Computed values

TiAl3-type VPt3, ε_[110] = +0.75%, uniaxial
functional: r²SCAN
net magnetic moment: 0.26 μB per atom
expt.: unstrained VPt3 (I4/mmm): saturation moment per atom 0.025 μB (4.2 K, high-field magnetization to 150 kOe)